Relaxed structures from a DFT study of Ta on La's site in La2O3 (Ia-3)

They can include metastable forms and reference structures, such as a clean host or a free molecule. Learned potentials proposed many of the starting structures, and made any amorphous part.

A periodic cell (La63O96Ta), relaxed in r2SCAN:
160
Lattice="-11.3787 -11.3787 0 -11.3787 0 -11.3787 0 -11.3787 -11.3787" pbc="T T T"
O -12.836 -12.82 -21.586
O -15.88 -15.496 -21.293
O -18.54 -18.28 -21.169
Ta -19.953 -22.136 -20.129
La -14.544 -17.082 -19.922
La -13.88 -11.373 -19.927
La -11.346 -8.538 -19.652
La -17.06 -14.231 -19.594
O -18.583 -21.305 -18.829
O -18.522 -15.912 -18.665
O -15.587 -12.554 -18.674
O -9.866 -10.362 -18.712
O -15.972 -18.74 -18.542
O -12.527 -12.981 -18.543
O -21.179 -18.562 -18.232
O -15.476 -15.643 -18.24
O -12.926 -9.934 -18.246
La -14.225 -19.6 -17.07
La -17.076 -17.078 -17.08
La -19.904 -14.556 -17.071
La -14.228 -13.911 -17.083
La -11.388 -11.424 -17.061
La -8.552 -8.867 -17.066
O -15.473 -21.289 -15.907
O -18.667 -18.552 -15.944
O -12.97 -15.607 -15.921
O -9.807 -12.855 -15.896
O -15.471 -9.926 -15.922
O -12.557 -18.649 -15.616
O -18.214 -15.498 -15.62
O -15.901 -12.978 -15.625
O -7.157 -10.202 -15.561
O -10.224 -9.792 -15.648
O -12.523 -7.266 -15.595
O -15.618 -18.229 -15.497
O -21.285 -15.9 -15.477
O -12.837 -12.547 -15.51
O -9.929 -15.952 -15.447
La -17.07 -19.922 -14.572
La -11.378 -14.237 -14.555
La -19.574 -17.067 -14.229
La -13.915 -17.055 -14.23
La -14.541 -11.381 -14.239
La -8.848 -11.387 -14.25
La -3.161 -11.375 -14.23
La -13.884 -5.685 -14.216
La -11.379 -19.888 -13.92
La -17.058 -14.227 -13.91
La -5.669 -14.23 -13.907
La -11.363 -8.522 -13.895
O -12.81 -21.582 -12.952
O -15.625 -15.91 -12.959
O -18.506 -12.518 -13
O -7.135 -12.535 -12.994
O -12.826 -10.207 -12.984
O -9.91 -6.829 -12.957
O -9.918 -18.241 -12.935
O -12.573 -15.454 -12.854
O -10.2 -12.963 -12.856
O -4.536 -9.799 -12.859
O -6.847 -7.274 -12.853
O -21.581 -12.921 -12.776
O -15.884 -9.814 -12.842
O -12.529 -4.091 -12.818
O -12.976 -18.511 -12.562
O -18.679 -15.589 -12.563
O -15.454 -12.846 -12.571
O -9.775 -9.915 -12.569
O -7.253 -15.611 -12.527
O -4.075 -12.842 -12.525
O -12.94 -7.137 -12.517
La -11.328 -22.651 -11.377
La -11.39 -17.025 -11.402
La -14.24 -14.554 -11.356
La -19.806 -13.86 -11.365
La -8.515 -13.892 -11.388
La -17.02 -11.464 -11.359
La -11.367 -11.384 -11.398
La -5.679 -11.383 -11.389
La -14.212 -8.87 -11.388
La -2.862 -8.843 -11.398
La -8.525 -8.2 -11.385
La -11.356 -5.661 -11.372
La -5.7 -5.667 -11.356
La -14.197 -3.154 -11.364
La -8.622 -19.597 -11.322
O -9.771 -15.579 -10.224
O -12.953 -12.833 -10.224
O -18.75 -10.097 -10.167
O -7.269 -9.919 -10.236
O -15.499 -7.171 -10.214
O -4.124 -7.166 -10.228
O -9.773 -4.136 -10.194
O -17.93 -13.253 -10.148
O -10.289 -18.531 -9.92
O -15.85 -15.562 -9.89
O -6.83 -12.969 -9.924
O -12.522 -9.79 -9.933
O -1.204 -9.76 -9.929
O -10.221 -7.253 -9.927
O -12.825 -15.89 -9.79
O -9.903 -12.527 -9.814
O -15.605 -10.207 -9.791
O -4.225 -10.234 -9.804
O -7.159 -6.859 -9.799
O -12.806 -4.491 -9.74
O -9.583 -0.783 -9.617
La -11.363 -14.216 -8.872
La -17.065 -8.553 -8.891
La -5.683 -8.538 -8.868
La -11.326 -2.822 -8.84
La -8.868 -17.061 -8.536
La -13.87 -11.374 -8.533
La -8.194 -11.38 -8.547
La -8.859 -5.691 -8.527
La -3.16 -5.701 -8.528
La -11.371 -8.536 -8.212
La -5.708 -2.837 -8.175
O -15.558 -12.523 -7.294
O -9.907 -10.225 -7.291
O -12.857 -6.862 -7.283
O -1.438 -6.858 -7.268
O -7.16 -4.605 -7.267
O -10.205 -15.489 -7.155
O -12.515 -12.962 -7.153
O -6.841 -9.805 -7.165
O -10.246 -4.115 -7.161
O -4.512 -7.303 -7.146
O -7.264 -12.85 -6.859
O -9.8 -7.158 -6.852
O -12.941 -9.914 -6.846
O -4.077 -4.241 -6.828
O -6.979 -1.737 -6.473
La -11.38 -17.066 -5.692
La -14.206 -13.896 -5.689
La -11.362 -11.381 -5.689
La -5.674 -11.38 -5.706
La -8.523 -8.865 -5.701
La -2.82 -8.214 -5.694
La -11.384 -5.695 -5.692
La -5.671 -5.706 -5.679
La -8.509 -3.208 -5.659
La -5.694 -0.055 -5.742
O -9.778 -12.848 -4.517
O -7.264 -7.18 -4.518
O -1.563 -4.216 -4.506
O -10.212 -9.783 -4.246
O -6.828 -4.175 -4.175
O -4.495 -1.561 -4.223
O -12.816 -12.533 -4.095
O -7.14 -10.23 -4.13
O -4.205 -6.87 -4.084
La -5.685 -8.552 -3.163
La -11.359 -14.205 -3.148
La -8.846 -11.366 -2.854
La -8.19 -5.723 -2.824
O -4.206 -4.527 -1.564
O -6.847 -7.31 -1.43
O -9.784 -9.882 -1.217
La -5.693 -5.698 -0.006

A periodic cell (La63O96Ta, charge +1, atomic moments summing to 0.4 μB), relaxed in r2SCAN:
160
Lattice="-11.3787 -11.3787 0 -11.3787 0 -11.3787 0 -11.3787 -11.3787" pbc="T T T"
O -12.876 -12.83 -21.571
O -15.881 -15.479 -21.286
O -18.536 -18.296 -21.186
La -14.553 -17.076 -19.913
La -13.881 -11.381 -19.907
La -17.065 -14.232 -19.585
La -11.339 -8.545 -19.617
O -9.632 -10.461 -18.889
O -18.3 -21.425 -18.67
O -18.533 -15.927 -18.665
O -15.583 -12.555 -18.664
O -15.971 -18.72 -18.527
O -12.522 -12.984 -18.534
O -21.154 -18.608 -18.257
O -15.484 -15.634 -18.219
O -12.866 -9.937 -18.237
La -14.233 -19.602 -17.069
La -17.082 -17.074 -17.068
La -19.915 -14.553 -17.068
La -14.223 -13.908 -17.068
La -11.334 -11.443 -17.098
La -8.487 -8.927 -17.122
La -11.366 -5.711 -17.069
O -15.529 -21.331 -15.955
O -18.673 -18.579 -15.942
O -12.966 -15.61 -15.898
O -9.767 -12.853 -15.906
O -15.474 -9.926 -15.916
O -10.192 -9.794 -15.702
O -12.563 -18.66 -15.605
O -18.234 -15.502 -15.604
O -15.89 -12.973 -15.604
O -12.542 -7.28 -15.615
O -15.623 -18.249 -15.478
O -21.293 -15.918 -15.484
O -9.914 -15.895 -15.516
O -12.796 -12.526 -15.523
O -7.149 -10.24 -15.542
La -17.078 -19.924 -14.56
La -11.376 -14.231 -14.549
La -19.584 -17.071 -14.226
La -13.912 -17.068 -14.217
La -14.531 -11.368 -14.228
La -8.856 -11.383 -14.227
La -3.172 -11.388 -14.221
La -13.893 -5.693 -14.224
La -11.392 -19.913 -13.896
La -17.07 -14.222 -13.893
La -5.688 -14.226 -13.887
La -11.368 -8.531 -13.917
O -9.901 -18.243 -12.964
O -15.615 -15.899 -12.957
O -7.145 -12.519 -12.973
O -12.803 -10.215 -12.973
O -9.911 -6.844 -12.963
O -12.84 -21.626 -12.923
O -18.533 -12.613 -12.908
O -15.813 -9.778 -12.852
O -4.525 -9.794 -12.857
O -6.851 -7.274 -12.853
O -12.552 -15.47 -12.844
O -10.214 -12.953 -12.85
O -12.53 -4.096 -12.829
O -21.573 -12.962 -12.718
O -9.781 -9.907 -12.57
O -12.971 -18.53 -12.542
O -18.679 -15.593 -12.497
O -7.264 -15.579 -12.54
O -15.528 -12.804 -12.535
O -4.086 -12.838 -12.536
O -12.936 -7.145 -12.538
La -8.516 -19.624 -11.434
La -11.381 -17.069 -11.38
La -5.686 -17.059 -11.374
La -14.241 -14.522 -11.381
La -8.533 -13.89 -11.38
La -11.369 -11.371 -11.376
La -5.687 -11.379 -11.375
La -17.127 -11.29 -11.44
La -2.855 -8.857 -11.377
La -14.208 -8.848 -11.377
La -8.536 -8.206 -11.379
La -11.366 -5.676 -11.383
La -5.702 -5.691 -11.383
La -14.201 -3.163 -11.367
La -11.354 -22.692 -11.347
La -19.87 -13.855 -11.322
O -9.793 -15.61 -10.222
O -12.963 -12.831 -10.222
O -7.272 -9.916 -10.229
O -15.501 -7.159 -10.198
O -4.108 -7.134 -10.219
O -9.783 -4.169 -10.186
O -10.245 -18.653 -9.928
O -15.976 -15.425 -9.92
O -6.841 -12.968 -9.92
O -19.001 -10.083 -9.87
O -12.549 -9.807 -9.903
O -1.166 -9.776 -9.904
O -10.223 -7.263 -9.916
O -12.866 -15.892 -9.805
O -9.915 -12.545 -9.795
O -15.661 -10.186 -9.804
O -4.216 -10.219 -9.79
O -7.158 -6.847 -9.79
O -12.819 -4.514 -9.759
O -18.341 -12.7 -9.738
O -9.646 -0.952 -9.502
La -11.384 -14.227 -8.864
La -5.691 -8.535 -8.863
La -17.09 -8.554 -8.84
La -11.348 -2.839 -8.834
La -8.862 -17.087 -8.555
Ta -19.556 -11.393 -8.526
La -13.913 -11.38 -8.542
La -8.2 -11.383 -8.536
La -8.867 -5.701 -8.53
La -3.175 -5.684 -8.53
La -11.382 -8.549 -8.199
La -5.707 -2.819 -8.238
O -15.644 -12.555 -7.269
O -9.917 -10.231 -7.27
O -12.866 -6.873 -7.267
O -1.441 -6.874 -7.313
O -7.163 -4.471 -7.288
O -10.217 -15.513 -7.158
O -12.552 -12.962 -7.155
O -6.842 -9.799 -7.172
O -4.52 -7.269 -7.153
O -10.243 -4.122 -7.145
O -7.562 -1.293 -7.114
O -7.269 -12.856 -6.859
O -9.802 -7.157 -6.854
O -4.125 -4.212 -6.867
O -12.969 -9.933 -6.842
La -14.21 -13.911 -5.69
La -11.36 -11.389 -5.672
La -5.681 -11.383 -5.701
La -8.527 -8.874 -5.691
La -2.844 -8.219 -5.685
La -11.395 -5.711 -5.684
La -5.687 -5.695 -5.679
La -8.572 -3.179 -5.715
La -5.686 -0.029 -5.691
O -9.778 -12.848 -4.487
O -7.281 -7.151 -4.529
O -1.56 -4.23 -4.533
O -6.861 -4.068 -4.255
O -7.155 -10.255 -4.168
O -10.211 -9.795 -4.211
O -4.54 -1.594 -4.24
O -12.835 -12.549 -4.089
O -4.223 -6.844 -4.112
La -11.351 -14.215 -3.148
La -5.737 -8.575 -3.124
La -8.809 -11.325 -2.785
La -8.197 -5.677 -2.848
O -4.209 -4.518 -1.569
O -6.835 -7.184 -1.469
O -9.873 -9.894 -1.147

A periodic cell (La31O48Ta), relaxed in r2SCAN with forces of up to 0.17 eV/Å left:
80
Lattice="0 0 -11.3787 0 11.3787 0 11.3787 0 0" pbc="T T T"
La 5.643 5.7 -11.362
La 0.066 0.126 -11.346
La 2.736 3.134 -11.293
La 8.516 8.24 -11.345
La 2.893 8.951 -11.327
La 5.71 11.368 -11.332
O 4.072 1.403 -10.223
O 7.231 4.241 -10.206
O 1.586 7.27 -10.203
O 9.88 9.957 -10.213
O 10.171 1.643 -9.932
O 1.061 4.236 -9.92
O 6.793 7.328 -9.91
O 7.156 1.188 -9.794
O 4.177 4.492 -9.781
O 9.903 6.907 -9.75
O 4.352 10.094 -9.739
O 1.643 10.503 -9.625
Ta 2.892 0.43 -8.856
La 5.665 2.829 -8.89
La 0.022 8.57 -8.847
La 8.879 0.015 -8.552
La 2.475 5.709 -8.533
La 8.175 5.714 -8.529
La 0.064 2.808 -8.275
La 5.591 8.609 -8.151
O 1.597 0.934 -7.461
O 4.225 1.338 -7.502
O 9.887 4.524 -7.301
O 4.182 6.812 -7.286
O 7.181 10.231 -7.317
O 6.781 4.027 -7.153
O 1.103 7.251 -7.154
O 10.214 9.781 -7.157
O 9.866 1.441 -6.864
O 1.578 4.166 -6.865
O 7.236 7.152 -6.85
O 4.436 9.606 -6.357
La 2.864 2.46 -5.758
La 8.541 3.155 -5.713
La 5.662 5.676 -5.69
La 11.353 5.668 -5.704
La 8.521 8.853 -5.693
La 0.022 11.311 -5.702
La 5.7 11.355 -5.745
La 2.834 8.164 -5.637
O 4.073 4.168 -4.563
O 7.306 1.467 -4.512
O 9.79 7.162 -4.523
O 1.573 9.894 -4.48
O 1.176 1.587 -4.333
O 4.231 1.163 -4.187
O 10.185 4.108 -4.242
O 4.517 7.173 -4.162
O 6.894 9.828 -4.216
O 7.135 4.52 -4.112
O 1.427 6.813 -4.052
O 9.941 10.227 -4.123
La 5.676 2.833 -3.175
La 0.001 8.538 -3.138
La 2.541 0.001 -2.871
La 8.824 5.711 -2.852
La 8.219 0.011 -2.838
La 3.163 5.652 -2.806
La -0.001 2.871 -2.559
La 5.675 8.543 -2.544
O 9.943 1.204 -1.577
O 1.427 4.528 -1.552
O 7.121 6.873 -1.572
O 4.245 10.236 -1.562
O 6.839 1.575 -1.451
O 4.516 4.097 -1.454
O 10.165 7.319 -1.456
O 1.193 9.824 -1.382
O 1.596 1.492 -1.28
O 9.786 4.267 -1.179
O 4.085 7.201 -1.116
O 7.266 9.922 -1.137
La 8.52 2.555 -0.019
La 11.366 5.76 -0.018

A periodic cell (La31O48Ta, charge +2), relaxed in HSE06:
80
Lattice="0 0 -11.3787 0 11.3787 0 11.3787 0 0" pbc="T T T"
La 5.709 0.012 -11.368
La 0.031 0.075 -11.367
La 2.795 3.189 -11.371
La 8.543 8.221 -11.369
La 2.883 8.927 -11.327
O 7.25 4.234 -10.206
O 1.59 7.226 -10.186
O 9.897 9.943 -10.203
O 3.814 1.278 -9.929
O 10.208 1.601 -9.916
O 1.14 4.142 -9.931
O 6.798 7.327 -9.915
O 7.128 1.179 -9.797
O 4.21 4.471 -9.792
O 9.909 6.89 -9.766
O 4.461 10.036 -9.756
O 1.773 10.451 -9.527
La 5.676 2.833 -8.847
La 0.021 8.538 -8.837
Ta 3.223 0.001 -8.537
La 8.885 -0.001 -8.536
La 2.509 5.688 -8.536
La 8.193 5.691 -8.535
La 0.022 2.839 -8.236
La 5.676 8.547 -8.228
O 1.774 0.932 -7.547
O 4.461 1.341 -7.318
O 9.91 4.488 -7.307
O 4.209 6.908 -7.28
O 7.126 10.2 -7.275
O 6.799 4.051 -7.158
O 10.208 9.777 -7.157
O 1.14 7.237 -7.142
O 3.811 10.101 -7.144
O 9.896 1.437 -6.87
O 1.589 4.153 -6.885
O 7.248 7.147 -6.866
La 2.885 2.453 -5.746
La 8.544 3.16 -5.704
La 5.68 5.697 -5.692
La 11.369 5.657 -5.687
La 2.793 8.192 -5.701
La 8.529 8.844 -5.688
La 0.029 11.304 -5.706
La 5.709 11.369 -5.703
O 7.247 1.431 -4.578
O 4.092 4.192 -4.565
O 9.81 7.149 -4.521
O 1.599 9.896 -4.49
O 1.19 1.569 -4.325
O 4.235 1.138 -4.168
O 10.2 4.092 -4.238
O 4.506 7.288 -4.239
O 6.839 9.799 -4.227
O 7.143 4.515 -4.123
O 1.465 6.849 -4.129
O 9.945 10.226 -4.131
La 5.678 2.848 -3.194
La 0.002 8.523 -3.149
La 2.527 0.001 -2.846
La 8.204 0 -2.847
La 3.175 5.69 -2.845
La 8.852 5.689 -2.848
La 0.001 2.855 -2.544
La 5.679 8.529 -2.502
O 9.945 1.152 -1.564
O 1.465 4.529 -1.565
O 7.144 6.864 -1.569
O 6.839 1.58 -1.468
O 4.506 4.091 -1.456
O 10.198 7.285 -1.455
O 4.236 10.241 -1.526
O 1.188 9.809 -1.369
O 1.6 1.484 -1.203
O 9.811 4.23 -1.171
O 4.092 7.189 -1.128
O 7.246 9.948 -1.117
La 8.528 2.534 -0.006
La 5.679 5.681 -0.003
La 11.371 5.722 -0.007

A periodic cell (La31O48Ta, charge +1, net moment 1 μB), relaxed in HSE06:
80
Lattice="0 0 -11.3787 0 11.3787 0 11.3787 0 0" pbc="T T T"
La 0.02 0.074 -11.363
La 2.88 8.913 -11.329
O 7.25 4.242 -10.201
O 1.583 7.207 -10.191
O 9.877 9.935 -10.199
O 3.758 1.284 -9.88
O 10.195 1.589 -9.903
O 1.126 4.126 -9.935
O 6.802 7.34 -9.914
O 7.102 1.198 -9.811
O 4.211 4.458 -9.81
O 9.906 6.882 -9.775
O 4.422 10.053 -9.749
O 1.743 10.428 -9.507
La 5.666 2.828 -8.849
La 0.014 8.531 -8.84
La 2.504 5.663 -8.556
La 8.192 5.692 -8.539
Ta 3.208 11.363 -8.532
La 8.867 11.376 -8.543
La 0.019 2.833 -8.242
La 5.671 8.554 -8.24
O 1.754 0.909 -7.519
O 4.456 1.327 -7.316
O 9.902 4.487 -7.308
O 4.206 6.901 -7.3
O 7.129 10.189 -7.288
O 6.79 4.044 -7.159
O 1.133 7.231 -7.15
O 10.211 9.776 -7.16
O 3.818 10.083 -7.134
O 9.886 1.43 -6.864
O 1.58 4.149 -6.893
O 7.244 7.139 -6.864
La 2.884 2.441 -5.75
La 8.522 3.153 -5.689
La 5.671 5.676 -5.684
La 11.365 5.656 -5.691
La 2.793 8.195 -5.708
La 8.534 8.838 -5.694
La 0.048 11.302 -5.698
La 5.708 11.362 -5.709
O 7.238 1.421 -4.587
O 4.074 4.179 -4.566
O 9.808 7.145 -4.526
O 1.615 9.899 -4.489
O 1.189 1.581 -4.316
O 4.504 7.284 -4.254
O 4.226 1.112 -4.23
O 10.188 4.095 -4.245
O 6.845 9.782 -4.248
O 7.135 4.522 -4.119
O 1.457 6.855 -4.141
O 9.958 10.215 -4.136
La 0.02 8.535 -3.152
La 5.622 2.792 -3.133
La 8.213 0 -2.849
La 2.574 0.052 -2.789
La 3.179 5.698 -2.85
La 8.845 5.686 -2.849
La 11.37 2.846 -2.541
La 5.683 8.529 -2.507
O 9.945 1.137 -1.561
O 1.474 4.517 -1.59
O 7.153 6.87 -1.566
O 6.947 1.599 -1.496
O 4.535 4.204 -1.485
O 10.204 7.292 -1.458
O 4.227 10.154 -1.538
O 1.188 9.81 -1.354
O 1.507 1.491 -1.186
O 9.81 4.234 -1.175
O 7.241 9.953 -1.164
O 4.087 7.19 -1.121
La 5.628 0.085 -0.065
La 2.854 3.135 -0.065
La 8.531 2.534 -0.006
La 0 5.701 -0.013
La 5.677 5.694 -0.005
La 8.533 8.238 0

A periodic cell (La31O48Ta), relaxed in HSE06:
80
Lattice="0 0 -11.3787 0 11.3787 0 11.3787 0 0" pbc="T T T"
La 5.66 5.705 -11.365
La 2.948 8.904 -11.368
La 5.723 11.297 -11.361
La 2.738 3.183 -11.324
La 8.517 8.224 -11.347
O 3.99 1.3 -10.179
O 7.217 4.201 -10.218
O 1.594 7.285 -10.19
O 4.823 9.506 -10.151
O 9.912 9.952 -10.206
O 10.162 1.634 -9.938
O 1.067 4.261 -9.928
O 6.915 7.192 -9.898
O 7.127 1.169 -9.799
O 4.185 4.485 -9.803
O 9.941 6.911 -9.738
O 1.794 10.635 -9.63
La 5.674 2.842 -8.901
Ta 2.781 0.66 -8.767
La 0.024 8.556 -8.841
La 8.882 0.015 -8.546
La 2.482 5.706 -8.524
La 8.194 5.682 -8.538
La 0.017 2.854 -8.275
La 5.655 8.543 -8.179
O 4.145 1.467 -7.465
O 1.492 1.035 -7.346
O 9.895 4.521 -7.272
O 4.197 6.781 -7.277
O 7.187 10.232 -7.309
O 6.783 4 -7.159
O 1.123 7.265 -7.153
O 10.222 9.788 -7.157
O 9.827 1.453 -6.867
O 1.548 4.204 -6.855
O 7.28 7.113 -6.84
O 4.388 9.634 -6.481
La 2.813 2.515 -5.692
La 8.537 3.159 -5.695
La 5.673 5.668 -5.694
La 11.346 5.691 -5.69
La 2.856 8.171 -5.652
La 8.522 8.858 -5.702
La 5.667 11.316 -5.747
La 11.361 11.337 -5.678
O 4.084 4.183 -4.551
O 7.276 1.464 -4.536
O 9.785 7.168 -4.513
O 1.561 9.903 -4.495
O 1.14 1.6 -4.283
O 4.212 1.173 -4.197
O 10.191 4.119 -4.226
O 4.538 7.191 -4.187
O 6.867 9.813 -4.238
O 7.138 4.516 -4.104
O 1.433 6.826 -4.058
O 9.922 10.22 -4.121
La 5.677 2.823 -3.182
La 11.373 8.542 -3.148
La 2.518 0.005 -2.869
La 8.197 0.009 -2.863
La 3.176 5.66 -2.83
La 8.835 5.708 -2.846
La 11.365 2.885 -2.53
La 5.689 8.529 -2.538
O 9.939 1.192 -1.582
O 7.129 6.863 -1.564
O 4.241 10.242 -1.638
O 6.852 1.566 -1.478
O 1.44 4.54 -1.547
O 4.512 4.085 -1.45
O 10.167 7.319 -1.449
O 1.172 9.847 -1.405
O 1.586 1.507 -1.244
O 9.78 4.267 -1.163
O 4.074 7.164 -1.17
O 7.303 9.918 -1.176
La 0.039 0.116 -0.01
La 8.504 2.532 -0.023
La 11.367 5.766 -0.016

A periodic cell (La31O48Ta, charge +2), relaxed in DD-RSH-CAM:
80
Lattice="0 0 -11.3787 0 11.3787 0 11.3787 0 0" pbc="T T T"
La 5.713 0.006 -11.367
La 0.026 0.083 -11.373
La 2.788 3.194 -11.373
La 8.542 8.214 -11.368
La 2.885 8.936 -11.326
O 7.246 4.235 -10.206
O 1.583 7.229 -10.183
O 9.904 9.944 -10.198
O 3.819 1.274 -9.914
O 10.206 1.6 -9.915
O 1.141 4.145 -9.931
O 6.799 7.326 -9.914
O 7.13 1.184 -9.804
O 4.205 4.465 -9.796
O 9.907 6.893 -9.769
O 4.461 10.045 -9.754
O 1.791 10.45 -9.526
La 5.675 2.83 -8.848
La 0.018 8.534 -8.84
Ta 3.224 0.001 -8.536
La 8.893 0 -8.536
La 2.5 5.689 -8.536
La 8.185 5.691 -8.536
La 0.018 2.844 -8.233
La 5.675 8.55 -8.227
O 1.791 0.931 -7.548
O 4.461 1.333 -7.319
O 9.907 4.486 -7.304
O 4.204 6.914 -7.277
O 7.129 10.195 -7.269
O 6.8 4.052 -7.159
O 10.207 9.779 -7.157
O 3.817 10.105 -7.16
O 1.142 7.234 -7.141
O 9.904 1.436 -6.875
O 1.583 4.15 -6.889
O 7.245 7.145 -6.865
La 2.885 2.442 -5.747
La 8.543 3.166 -5.704
La 5.676 5.696 -5.692
La 11.368 5.66 -5.687
La 2.788 8.186 -5.699
La 8.53 8.847 -5.69
La 0.025 11.297 -5.699
La 5.713 11.373 -5.703
O 7.246 1.43 -4.581
O 4.095 4.188 -4.561
O 9.813 7.149 -4.515
O 1.595 9.893 -4.486
O 1.192 1.564 -4.328
O 4.235 1.141 -4.168
O 10.198 4.095 -4.238
O 4.502 7.284 -4.236
O 6.845 9.799 -4.226
O 7.145 4.512 -4.128
O 1.467 6.852 -4.133
O 9.946 10.224 -4.132
La 5.679 2.848 -3.2
La 0.002 8.521 -3.156
La 2.523 0 -2.848
La 8.193 0 -2.848
La 3.18 5.69 -2.846
La 8.855 5.688 -2.846
La 0 2.858 -2.537
La 5.677 8.532 -2.494
O 9.945 1.153 -1.562
O 1.467 4.526 -1.562
O 7.144 6.868 -1.566
O 6.844 1.579 -1.468
O 4.501 4.095 -1.459
O 10.197 7.284 -1.456
O 4.234 10.239 -1.524
O 1.192 9.816 -1.366
O 1.596 1.486 -1.209
O 9.814 4.23 -1.177
O 4.096 7.19 -1.131
O 7.246 9.949 -1.115
La 8.529 2.532 -0.005
La 5.677 5.681 -0.003
La 11.37 5.719 -0.009

A periodic cell (La31O48Ta, charge +1, net moment 1 μB), relaxed in DD-RSH-CAM:
80
Lattice="0 0 -11.3787 0 11.3787 0 11.3787 0 0" pbc="T T T"
La 0.016 0.079 -11.368
La 8.533 8.232 -11.377
La 2.882 8.923 -11.327
O 7.248 4.245 -10.2
O 1.579 7.209 -10.187
O 9.881 9.937 -10.193
O 3.762 1.278 -9.864
O 10.194 1.587 -9.903
O 1.123 4.131 -9.932
O 6.804 7.342 -9.914
O 7.103 1.207 -9.817
O 4.203 4.452 -9.815
O 9.901 6.885 -9.775
O 4.422 10.062 -9.749
O 1.76 10.426 -9.501
La 5.662 2.824 -8.854
La 0.011 8.528 -8.846
La 2.494 5.663 -8.554
La 8.182 5.692 -8.536
Ta 3.21 11.36 -8.531
La 8.874 11.376 -8.542
La 0.017 2.837 -8.237
La 5.67 8.557 -8.238
O 1.772 0.904 -7.515
O 4.456 1.319 -7.315
O 9.9 4.486 -7.307
O 4.202 6.906 -7.295
O 7.133 10.185 -7.284
O 6.789 4.042 -7.16
O 1.132 7.228 -7.152
O 10.207 9.775 -7.164
O 3.825 10.085 -7.146
O 9.892 1.429 -6.871
O 1.576 4.146 -6.897
O 7.242 7.14 -6.865
La 2.885 2.431 -5.751
La 8.521 3.162 -5.693
La 5.672 5.677 -5.684
La 11.364 5.658 -5.691
La 2.786 8.188 -5.706
La 8.534 8.844 -5.696
La 0.045 11.291 -5.698
La 5.711 11.364 -5.711
O 7.235 1.423 -4.589
O 4.081 4.175 -4.563
O 9.81 7.146 -4.522
O 1.61 9.896 -4.486
O 1.193 1.571 -4.318
O 4.498 7.277 -4.251
O 4.226 1.112 -4.23
O 10.185 4.097 -4.246
O 6.85 9.783 -4.247
O 7.14 4.52 -4.126
O 1.457 6.859 -4.145
O 9.96 10.214 -4.137
La 0.019 8.533 -3.161
La 5.618 2.787 -3.138
La 3.184 5.698 -2.851
La 8.848 5.687 -2.851
La 8.202 0 -2.848
La 2.571 0.055 -2.783
La 11.371 2.849 -2.537
La 5.683 8.53 -2.501
O 9.947 1.139 -1.559
O 1.478 4.513 -1.582
O 7.154 6.872 -1.56
O 6.958 1.599 -1.5
O 4.533 4.211 -1.491
O 10.201 7.291 -1.459
O 4.228 10.149 -1.537
O 1.193 9.817 -1.351
O 1.501 1.494 -1.189
O 9.815 4.233 -1.181
O 7.237 9.956 -1.164
O 4.091 7.192 -1.122
La 5.626 0.089 -0.064
La 2.856 3.142 -0.07
La 8.529 2.531 -0.003
La 5.674 5.692 -0.005
La 11.377 5.701 -0.011

A periodic cell (La31O48Ta), relaxed in DD-RSH-CAM:
80
Lattice="0 0 -11.3787 0 11.3787 0 11.3787 0 0" pbc="T T T"
La 5.665 5.702 -11.373
La 8.518 8.215 -11.354
La 2.948 8.905 -11.365
La 5.719 11.289 -11.354
La 2.734 3.196 -11.327
O 3.988 1.31 -10.168
O 7.215 4.201 -10.22
O 1.591 7.287 -10.18
O 4.823 9.499 -10.154
O 9.912 9.955 -10.2
O 10.154 1.632 -9.94
O 1.069 4.269 -9.931
O 6.92 7.185 -9.907
O 7.125 1.172 -9.805
O 4.19 4.486 -9.812
O 9.941 6.91 -9.742
O 1.802 10.669 -9.638
La 5.677 2.847 -8.903
Ta 2.777 0.684 -8.769
La 0.009 8.545 -8.844
La 8.883 0.017 -8.54
La 2.482 5.701 -8.517
La 8.188 5.686 -8.542
La 0.007 2.864 -8.277
La 5.655 8.543 -8.178
O 4.131 1.479 -7.469
O 1.492 1.054 -7.359
O 9.891 4.527 -7.267
O 4.199 6.777 -7.274
O 7.189 10.229 -7.296
O 6.785 4.01 -7.163
O 1.123 7.257 -7.155
O 10.215 9.787 -7.155
O 9.836 1.454 -6.871
O 1.539 4.203 -6.855
O 7.275 7.112 -6.843
O 4.407 9.613 -6.459
La 2.811 2.514 -5.689
La 8.534 3.16 -5.698
La 5.669 5.666 -5.691
La 11.347 5.69 -5.688
La 2.859 8.161 -5.654
La 8.526 8.858 -5.696
La 5.667 11.297 -5.727
La 11.367 11.332 -5.685
O 7.278 1.464 -4.527
O 4.081 4.184 -4.546
O 9.789 7.164 -4.508
O 1.565 9.902 -4.493
O 1.142 1.595 -4.288
O 4.21 1.173 -4.199
O 10.187 4.12 -4.23
O 4.534 7.185 -4.183
O 6.876 9.813 -4.23
O 7.139 4.512 -4.111
O 1.436 6.826 -4.061
O 9.929 10.219 -4.128
La 5.676 2.822 -3.192
La 0.001 8.541 -3.155
La 2.509 0.005 -2.863
La 8.198 0.009 -2.861
La 3.18 5.664 -2.823
La 8.84 5.702 -2.844
La 11.361 2.882 -2.532
La 5.693 8.522 -2.531
O 9.942 1.196 -1.577
O 7.133 6.863 -1.565
O 4.24 10.233 -1.638
O 6.852 1.559 -1.48
O 4.51 4.089 -1.455
O 1.435 4.536 -1.546
O 10.167 7.313 -1.454
O 1.174 9.852 -1.405
O 1.581 1.514 -1.247
O 9.787 4.266 -1.165
O 4.08 7.167 -1.168
O 7.297 9.917 -1.175
La 0.042 0.119 -0.012
La 8.501 2.527 -0.028
La 11.367 5.766 -0.018
